Calculated properties

VSb (Cmcm) was studied in r²SCAN, where its net magnetic moment μ equals 0.00 μ_B/atom.

Within B3LYP, ZnTaO3F (Pc) is found to have an E_form of -2.74 eV per atom.

Within r2SCAN+rVV10, LuBiSe3 (Fddd) is found to have an average volume per atom of 29.3 Å³ per atom.

Mn5Ge3N8 (P-4) was studied in HSE06, where its HSE06 band gap equals 0.00 eV.

Within r²SCAN, Zr6Ni16Si7 (Fm-3m) is found to have a D_calc of 7.57 g cm⁻³, a formation energy with respect to competing phases of -89 meV per atom, a cohesive energy (E_coh) of 5.66 eV per atom and a Fermi-level density of states of 0.57 per eV per atom.

Within HSE06, Li2SiF6 (P312) is found to have an average volume per atom of 10.0 Å³ per atom.

Within r²SCAN, TaCo3 (R-3m) is found to have an average volume per atom of 11.8 Å³ per atom. In experiments on it, the volume is 12.21 Å³/atom (diffraction).

β-YbBO3 was studied in r²SCAN, where its average volume per atom equals 11.4 Å³ per atom. Experimentally, YbBO3 (P63/mcm) has a volume of 10.53 Å³/atom (diffraction).

Within r2SCAN+rVV10, BaSrAuBi (F-43m) is found to have a D_calc of 7.87 g cm⁻³ and a cohesive energy (E_coh) of 3.62 eV per atom.

Within r²SCAN, LiMgF3 (R-3) is found to have a D_calc of 2.92 g cm⁻³ and a cohesive energy (E_coh) of 4.72 eV per atom.

Cu3AuI6 (C2/m) was studied in r2SCAN+rVV10, where its net magnetic moment μ equals 0.00 μ_B/atom.

LuOF (P4/nmm) was studied in HSE06, where its computed smallest direct band-gap energy E_g,dir equals 4.71 eV.

Within r2SCAN with spin-orbit coupling, Cs2GeI4Br2 (Imm2) is found to have a VB-edge spin splitting Δ_v from r2SCAN of 0.000 meV, an α_R (VBM, r2SCAN) of 0.10 eV Å, a proportion of spin along one axis at the top of the valence band (r2SCAN meta-GGA) of 97 %, an overall uniaxial spin fraction at the valence band maximum in r²SCAN of 74 % and a conduction-band-edge spin splitting calculated with r²SCAN of 27 meV.

Within r²SCAN, K2OsBr6 (I4/mmm) is found to have an average volume per atom of 31.1 Å³ per atom. Measurements on K2OsBr6 (Fm-3m) find a volume of 30.35 Å³/atom (diffraction).

LiMo2O4 (P-1) was studied in r2SCAN+rVV10, where its computed bandgap equals 0.38 eV.

Within r²SCAN, B1 LaTe is found to have a bulk modulus B_0 of 58 GPa. When it is measured, the bulk modulus is 60.6 GPa.

Within PBE, Nb3Ru5B2 (P4/mbm) is found to have a D_calc of 9.95 g cm⁻³, a formation energy with respect to competing phases of -61 meV per atom, a cohesive energy (E_coh) of 7.18 eV per atom and a Fermi-level density of states of 0.22 per eV per atom.

vacancy-ordered double perovskite Rb2TeI6 (P4/mnc) was studied in PBE, where its E_form equals -0.78 eV per atom.

BaGe6 (Cmcm) was studied in r²SCAN, where its net magnetic moment μ equals 0.00 μ_B/atom.

Fe3VO6 (P1) was studied in r2SCAN+U, where its D_calc equals 4.79 g cm⁻³ and its formation energy with respect to competing phases equals 35 meV per atom.

PdGeTeO6 (C2) was studied in HSE06, where its computed smallest direct band-gap energy E_g,dir equals 2.33 eV.

Within r²SCAN, Ca3Mg2B14 (I4/mmm) (no spin) is found to have a computed bandgap of 0.00 eV.

MnB2O4 (I-4) (start: HSE06) was studied in spin-polarised G₀W₀@HSE06 (with PBE+U's spin-orbit coupling added), where its E_g (HSE06+G0W0+SOC) equals 7.62 eV, its CBM spin splitting (G0W0+SOC, HSE06 starting point) equals 0.00 eV and its onset of unoccupied d states measured from E_C (G0W0+SOC, HSE06 starting point) equals 0.63 eV.

Within an optimally tuned hybrid (PBE-based), SbSeI (Pnma) is found to have a tuned fraction of short-range exact exchange of 33.2 % and a second central moment of the Wannier function used in the tuning procedure of 2.89 Å².

Within r²SCAN, CsCl-type SmTl (remark: 4f moments left out) is found to have a net magnetic moment μ of 0.00 μ_B/atom.

eskolaite (Cr2O3) was studied in DFT (r2SCAN), where its energy gap E_g of the r²SCAN calculation used as input to G₀W₀ equals 2.59 eV.

Ba2AuI5 (C2/m) was studied in HSE06, where its average volume per atom equals 50.6 Å³ per atom.

Within PBE, UAs2 (P4/nmm) is found to have an average volume per atom of 21.2 Å³ per atom. Experimentally, it has a volume of 21.15 Å³/atom (diffraction).

Within r²SCAN, TbZnSn (P63mc) is found to have an E_form of -0.61 eV per atom.

Within r²SCAN, NpCoB4 (I4/mmm) is found to have an average volume per atom of 10.0 Å³ per atom.

Within r²SCAN, KLuGeS4 (P2_1) is found to have a D_calc of 3.94 g cm⁻³, a formation energy with respect to competing phases of 4 meV per atom and a cohesive energy (E_coh) of 4.39 eV per atom.

IrSi5As3 (P1) was studied in LDA, where its net magnetic moment μ equals 0.00 μ_B/atom.